[GW (G0W0 from r²SCAN)] bridgmanite (MgSiO3) (space group Pnma, No. 62), Sn at the Si position, Sn doping level: 12.5%: calculated widest gap near the Fermi level = 8.026 eV, calculated gap between filled and empty levels = 8.026 eV [measured: undoped MgSiO3 (enstatite, Pbca): band gap = 8.8 eV (300 K, normal-incidence specular reflectance)]
[HSE06] CaRuO4 (space group I41/amd, No. 141), Mg at the Ca position, 1-in-6 replacement: calculated widest gap near the Fermi level = 2.300 eV, calculated gap between filled and empty levels = 2.300 eV, net spin moment of the cell = 0.000 μB, largest spin moment on one atom = 0.928 μB
[HSE06] Ca6S5 (space group C2/m, No. 12), N at the S position (site 3 of 3), 1-in-15 replacement: calculated widest gap near the Fermi level = 1.147 eV, calculated gap between filled and empty levels = 0.000 eV, net spin moment of the cell = 1 μB, largest spin moment on one atom = 0.013 μB
[r²SCAN+D3(BJ)-ATM] Zr2S3Se, Cl at the S position (site 1 of 3) in a sheet, 1-in-18 replacement: calculated widest gap near the Fermi level = 1.301 eV, calculated gap between filled and empty levels = 0.000 eV
[HSE06] Ta2SnO6 (space group C2/c, No. 15), vanadium at the Sn position, 1-in-4 replacement: calculated widest gap near the Fermi level = 2.385 eV, calculated gap between filled and empty levels = 2.385 eV, net spin moment of the cell = 3 μB, largest spin moment on one atom = 2.264 μB
[HSE06] MgCoCrS4 (space group Imma, No. 74), Al at the Cr position, 1-in-4 replacement: calculated widest gap near the Fermi level = 1.839 eV, calculated gap between filled and empty levels = 1.839 eV, net spin moment of the cell = 9 μB, largest spin moment on one atom = 3.027 μB
[B1WC] HfSnSi2O8 (space group Cmmm, No. 65), neutral antisite Hf on the Si sublattice, 24-atom supercell: calculated widest gap near the Fermi level = 4.823 eV, calculated gap between filled and empty levels = 4.823 eV
[DD-r²SCANH] clinopyroxene MgGeO3 (space group C2/c), Pt substituting for Mg (site 1 of 2), 1 in 8: calculated widest gap near the Fermi level = 3.769 eV, calculated gap between filled and empty levels = 3.769 eV [measured: undoped MgGeO3 (Pbca): optical gap = 5.68 eV (polycrystal, 295 K, diffuse reflectance)]
[r2SCAN] MgCd3SeTe3 (space group Pmm2, No. 25): calculated widest gap near the Fermi level = 1.363 eV, calculated gap between filled and empty levels = 1.363 eV
[r2SCAN] Mg2C3 (space group Pnnm, No. 58): calculated widest gap near the Fermi level = 1.973 eV, calculated gap between filled and empty levels = 1.973 eV
[DSH] Bi4Sb2SeTe8 (space group P3m1, No. 156): calculated widest gap near the Fermi level = 0.503 eV, calculated gap between filled and empty levels = 0.503 eV
[CAM-B3LYP] TiMnRhSn (space group F-43m, No. 216): calculated widest gap near the Fermi level = 3.195 eV, calculated gap between filled and empty levels = 3.195 eV
[HSE06] stannite Cu2CdSnS4 (space group I-42m, No. 121), Gd at the Cd position, 1-in-4 replacement: calculated widest gap near the Fermi level = 0.921 eV, calculated gap between filled and empty levels = 0.000 eV [measured: undoped Cu2CdSnS4 (I-42m): band gap = 1.45 eV]
[HSE06] TiO2(B), Se at the O position (site 2 of 4), 1-in-24 replacement: calculated widest gap near the Fermi level = 2.153 eV, calculated gap between filled and empty levels = 2.153 eV [measured: TiO2 (TiO2 (B), C2/m): band gap = 3.0 eV (n-type)]
[AK13] Al2NP (space group Pmn21, No. 31), neutral antisite P on the Al sublattice (4-fold site), 32-atom supercell: calculated widest gap near the Fermi level = 1.716 eV, calculated gap between filled and empty levels = 1.716 eV
[HSE06] Ga4GeSb2Te (space group I-42m, No. 121), Bi at the Sb position, 1-in-10 replacement: calculated widest gap near the Fermi level = 0.760 eV, calculated gap between filled and empty levels = 0.760 eV
[DD-r²SCANH] Sc3GaAl2N6 (space group Pm, No. 6), neutral Sc vacancy (site 1 of 3), 24-atom supercell (remark: doubtful: the moment doesn't fit the electron count, so bands are partly filled on this k-mesh): calculated widest gap near the Fermi level = 1.576 eV, calculated gap between filled and empty levels = 0.000 eV, net spin moment of the cell = 2.75 μB, largest spin moment on one atom = 0.654 μB
[HSE06] B1 PbTe, Nb at the Pb position, 1-in-16 replacement (remark: doubtful): calculated widest gap near the Fermi level = 0.638 eV, calculated gap between filled and empty levels = 0.638 eV [measured: undoped PbTe (Fm-3m): band gap = 0.31 eV (direct)]
[HSE06] GeSi11 (space group C222, No. 21), Bi at the Ge position, 1-in-4 replacement: calculated widest gap near the Fermi level = 0.896 eV, calculated gap between filled and empty levels = 0.000 eV
[HSE06] AlAs: calculated widest gap near the Fermi level = 2.173 eV, calculated gap between filled and empty levels = 2.173 eV [measured: band gap = 2.2 eV (298 K)]
[HSE06] In3Al3P5Sb (space group Pm), Fe substituting for Al (site 3 of 3), 1 in 6 (remark: doubtful: the moment doesn't fit the electron count, so bands are partly filled on this k-mesh): calculated widest gap near the Fermi level = 0.823 eV, calculated gap between filled and empty levels = 0.000 eV, net spin moment of the cell = 4 μB, largest spin moment on one atom = 3.446 μB
[HSE06] Al4CO4 (space group Cmc21, No. 36), Br at the O position (site 2 of 3), 1-in-16 replacement (remark: doubtful: a hybrid seldom loses a moment, so this one has probably kept a false state from its start): calculated widest gap near the Fermi level = 1.938 eV, calculated gap between filled and empty levels = 0.000 eV, net spin moment of the cell = 0.000 μB, largest spin moment on one atom = 0.000 μB
[r²SCAN+rVV10] SnGe2N4 (space group I-42d), neutral Sn-on-Ge antisite, 28-atom cell: calculated widest gap near the Fermi level = 1.513 eV, calculated gap between filled and empty levels = 1.513 eV
[HSE06] Sr2Sc2O5 (space group C2/m, No. 12), neutral O vacancy (4-fold site), 36-atom supercell: calculated widest gap near the Fermi level = 3.328 eV, calculated gap between filled and empty levels = 1.672 eV